compound & symmetry & case & expt. & method & volume per atom [Å^3/atom] \\
\hline
orthorhombic Cs$_5$SnBi$_2$P & Pnma, No. 62 & - & - & r2SCAN+rVV10 & 45.2 \\
monoclinic LaAsS$_3$ & P2$_1$/m, No. 11 & - & - & r2SCANh & 23.5 \\
trigonal Mg$_{12}$S$_{23}$ & P3, No. 143 & - & - & HSE06 & 19.2 \\
CuReO4 & P3121 & - & - & r2SCAN+U & 16.9 \\
MgZn3Se4 & I-42m & - & - & r2SCAN+rVV10 & 23.3 \\
orthorhombic Nb$_3$CN & Fddd, No. 70 & - & - & r2SCAN & 12.8 \\
Ti$_{3}$KTe$_{6}$ & P-31m & - & - & r2SCAN+rVV10 & 33.4 \\
tetragonal Rb$_4$SnO$_4$ & I4$_1$/acd, No. 142 & - & Rb4SnO4 (P-1): volume = 22.45 Å³/atom (293 K, diffraction) & r2SCAN & 21.4 \\
Bi2PTeI & R3m & - & - & rev-vdW-DF2 & 32.4 \\
rhombohedral Ca$_3$N & R$\bar{3}$c, No. 167 & - & - & r2SCAN & 29.5 \\
hexagonal ordered Rb$_{0.5}$Na$_{0.5}$NbSe$_2$ & P6$_3$/mmc, No. 194 & - & - & r2SCAN+rVV10 & 21.9 \\
triclinic NaCaSnCl$_5$ & P1, No. 1 & - & - & r2SCAN+rVV10 & 28.4 \\
orthorhombic CdZnInOF5 & Cmmm, no. 65 & - & - & r2SCAN+rVV10 & 13.2 \\
hexagonal Be$_4$GeTe$_5$ & P6$_3$mc, No. 186 & - & - & r2SCAN+rVV10 & 23.5 \\
monoclinic P$_2$S$_3$ (diphosphorus trisulfide) & P2$_1$/c, No. 14 & - & - & r2SCAN+rVV10 & 22.6 \\
trigonal NaLi$_5$Zn$_3$S$_6$ & P31m, No. 157 & - & - & r2SCAN & 17.3 \\
trigonal Ba$_2$C$_{12}$HF & P3m1, No. 156 & - & - & r2SCAN & 12.2 \\
monoclinic ordered RbSn$_{0.5}$Si$_{0.5}$Te$_2$ & P2$_1$/c, No. 14 & - & - & r2SCAN+rVV10 & 37.4 \\
orthorhombic Tl$_2$Cu$_2$SiSe$_4$ & Ibam, No. 72 & - & - & HSE06 & 24.4 \\
hexagonal ScVC$_2$ & P$\bar{6}$m2, No. 187 & - & - & r2SCAN & 10.7 \\
monoclinic Ge$_4$SiS$_6$ & Cc, No. 9 & - & - & r2SCAN+rVV10 & 23.7 \\
Pb6Lu2O9 & Cccm & - & - & r2SCAN & 18.8 \\
Cs6K4Pd3Pt2C10 & P1 & - & - & r2SCAN & 27.4 \\
monoclinic Cs$_3$In$_2$GaSb$_{12}$ & C2, No. 5 & - & - & r2SCAN & 41.6 \\
monoclinic Y$_3$Se$_4$ & C2/m, No. 12 & - & - & r2SCAN+rVV10 & 26.9 \\
Nb11Bi2 & I4/mmm & - & - & PBEsol & 19.4 \\
monoclinic KSc$_2$Te$_4$ & P2/m, No. 10 & - & - & r2SCAN & 35.7 \\
orthorhombic Mg$_2$CoGaGe$_2$ & Pccm, No. 49 & without spin polarization & - & r2SCAN & 16.7 \\
NaMnN2 & I-42d & no spin & - & r2SCAN & 12.7 \\
orthorhombic SrBiSb & Cmmm, No. 65 & - & - & r2SCAN+rVV10 & 32.4 \\
tetragonal SrAl$_5$Si & P4/mmm, No. 123 & - & - & r2SCAN & 21.1 \\
orthorhombic TaW$_2$B & Cmcm, No. 63 & - & - & r2SCAN & 13.8 \\